Computed values

PET-MAD-S 1.6 (machine-learned potential) predicts that LaYBiTe (Cm) has an average volume per atom of 32.9 A^3/atom.

vdW-DF2 predicts that cubic BeGaB (F-43m, no. 216) has an average volume per atom of 10.8 A^3/atom.

Experimentally, unstrained Ge (Fd-3m) has a volume of 22.63 Å³/atom (diffraction). optB88-vdW gives lonsdaleite germanium (-1.2% biaxial strain in the (11-20) plane) an average volume per atom of 23.8 A^3/atom.

PBEsol gives tetragonal HfSn3O8 (I-42m, no. 121) an average volume per atom of 11.3 A^3/atom.

MACE-MPA-0 (machine-learned potential) predicts that tetragonal Zr2MgIn (I4/mmm, no. 139) has an average volume per atom of 22.1 A^3/atom.

r2SCAN predicts that orthorhombic Nb8AsP7 (Cmm2, no. 35) has an average volume per atom of 16.2 A^3/atom.

As measured, ZnTe (F-43m) has a volume of 28.22 Å³/atom (diffraction). r2SCAN predicts that sphalerite zinc telluride has an average volume per atom of 28.6 A^3/atom.

MACE-MPA-0 (machine-learned potential) predicts that rhombohedral InCrO2 (R-3m, no. 166) (+0.5% biaxial strain in the (11-20) plane) has an average volume per atom of 13.6 A^3/atom.

BEEF-vdW predicts that rhombohedral Hf3Al2B4 (R32, no. 155) has an average volume per atom of 12.5 A^3/atom.

r²SCAN+rVV10 gives MnFeCo2Ni6 (Pm) an average volume per atom of 10.9 A^3/atom.

r2SCAN predicts that trigonal NbRuMo4 (P3m1, no. 156) has an average volume per atom of 15.7 A^3/atom.

MACE-MPA-0 (machine-learned potential) gives orthorhombic Ti2Pb (Cmcm, no. 63) an average volume per atom of 19.0 A^3/atom.

LDA gives rhombohedral thallium bismuth diselenide (TlBiSe2) (R3m, no. 160) an average volume per atom of 28.0 A^3/atom.

PBEsol predicts that cubic YPt4Ag (F-43m, no. 216) has an average volume per atom of 17.4 A^3/atom.

LDA gives monoclinic Cs5H3F2 (C2/m, no. 12) an average volume per atom of 26.1 A^3/atom.

HISS gives orthorhombic Nb6MoRh (Cmmm, no. 65) an average volume per atom of 16.8 A^3/atom.